GW (G0W0@PBE) run on Ge₃Cl₈ (space group F-43c) finished: computed minimum direct band gap = 5.990 eV
DFT (PBEsol) run on barium titanium tin oxide (Ba₂TiSnO₆) (space group P4/mmm) finished: computed minimum direct band gap = 2.064 eV
vdW-DF2 run on BaB₂PbO₆ (space group R-3) finished: computed minimum direct band gap = 1.550 eV
r2SCAN meta-GGA run on alpha′-Ga₂S₃ (space group Cc), (001) in-plane biaxial strain of +2.4% finished: computed minimum direct band gap = 2.303 eV [lab value: unstrained Ga2S3 (Cc): band gap 3.2 eV]
HLE17 run on C20H14N4 (space group P-1), at 3 GPa finished: computed minimum direct band gap = 2.123 eV
SCAN run on Kr (space group Im-3m) finished: computed minimum direct band gap = 8.014 eV [lab value: Kr (solid, Fm-3m): band gap 11.6 eV (single crystal)]
HSE06+D3(BJ) run on C₄H₉PO₄S (space group Pc), uniaxial [001] strain of +2% finished: computed minimum direct band gap = 5.438 eV, orientationally averaged effective hole mass (harmonic average) = 1.788 m_0
HSEsol run on Cu₂ZrSe₂Te (space group Imm2) finished: computed minimum direct band gap = 1.167 eV
HSE06+D3(BJ) run on C16H30Si2 (space group P-1), at 2 GPa finished: computed minimum direct band gap = 4.843 eV, orientationally averaged effective hole mass (harmonic average) = 2.552 m_0
DD-PBE0 run on C₁₆H₁₂O₂Se₉ (space group P-1) finished: computed minimum direct band gap = 2.511 eV
HSE06 hybrid DFT run on BeHgC₂N₄ (space group C222) finished: computed minimum direct band gap = 3.701 eV
rev-vdW-DF2 run on SnGeSSe (space group P2₁/m), (001) in-plane biaxial strain of +1% finished: computed minimum direct band gap = 1.102 eV
DFT-LDA run on cinnabar (HgS), under an applied pressure of 1.5 GPa finished: computed minimum direct band gap = 1.227 eV [lab value: HgS (P3221) at ambient pressure: band gap 2.0 eV]
GW (G0W0@r2SCAN) run on Pb₂Cd₂S₃Se (space group R3m) finished: computed minimum direct band gap = 1.574 eV
HSE06 hybrid DFT run on Pb₄Sn₂S₃Te₃ (space group P3m1) finished: computed minimum direct band gap = 0.620 eV
HSE06 hybrid DFT run on Sb2O3 (space group P63mc), at 8 GPa finished: computed minimum direct band gap = 1.459 eV, orientationally averaged effective hole mass (harmonic average) = 0.844 m_0 [lab value: Sb2O3 (Pccn): optical gap 3.32 eV (taking the transition as direct, at an unstated temperature, by diffuse reflectance, on a powder)]
HSE06 hybrid DFT run on In₄Al₃P₅As₂ (space group R3m), under uniaxial strain of +3% in the [11-20] direction, other dimensions fixed finished: computed minimum direct band gap = 1.517 eV, total energy per atom referenced to zero strain = 8.561 meV per atom, σ (uniaxial, tension positive) = 3.743 GPa
r2SCAN meta-GGA run on Ag2VPO6 (space group C2/m) finished: computed minimum direct band gap = 1.980 eV
r2SCANh run on K₂Fe₂AlGaH₁₂ (space group C2) finished: computed minimum direct band gap = 2.893 eV
DFT (PBEsol) run on LiTaS3 (space group Pnma) finished: computed minimum direct band gap = 0.286 eV
HSE06@PBE run on barium aluminum zirconium oxide (BaAl₂ZrO₆) (space group P4/mmm), under an applied pressure of 20 GPa finished: computed minimum direct band gap = 4.125 eV
DD-r2SCANH run on C₁₂H₈AgN₅O₃ (space group C2) finished: computed minimum direct band gap = 4.974 eV
HSE06 hybrid DFT run on InAl₇As₇P (space group Cm), under an applied pressure of 6 GPa finished: computed minimum direct band gap = 1.984 eV
DFT (PBEsol) run on TiGeO₄ (space group Cmmm) finished: computed minimum direct band gap = 1.213 eV
r2SCAN meta-GGA run on SrGa2As2 (space group P63/mmc), on the lattice of SrGa2P2 finished: computed minimum direct band gap = 0.643 eV
DFT (PBEsol) run on La₂AgAs₂O (space group C2/m), lattice parameters set to La₂AgP₂O values (remark: doubtful: the gap is so narrow that the bands may be crossed or inverted) finished: computed minimum direct band gap = 0.153 eV
CAM-B3LYP run on Bi2S3 (space group Pccn) finished: computed minimum direct band gap = 5.060 eV [lab value: Bi2S3 (Pnma): smallest direct gap 1.7 eV (electrodeposited film)]
PBEsol+D3 run on cadmium zinc telluride (Cd₃ZnTe₄) (space group P-43m) finished: computed minimum direct band gap = 0.794 eV
HSE06 hybrid DFT run on cadmium mercury telluride (CdHg₃Te₄) (space group Pmn2₁) finished: computed minimum direct band gap = 0.324 eV
HSE03 run on CaF2 (space group Fm-3m), -1.5% biaxial strain in the (110) plane finished: computed minimum direct band gap = 9.385 eV, orientationally averaged effective hole mass (harmonic average) = 1.862 m_0 [lab value: unstrained CaF2 (fluorite, Fm-3m): smallest direct gap 11.7 eV (single crystal, Γ15-Γ1 interband transition, above exciton peak, reflection spectra)]
r2SCAN meta-GGA run on ScAgSe2 (space group P-421m), on the lattice of TmAgSe2 finished: computed minimum direct band gap = 0.947 eV
GLLB-SC run on Sn₂Cd₄Se₃Te₃ (space group Cm) finished: computed minimum direct band gap = 1.451 eV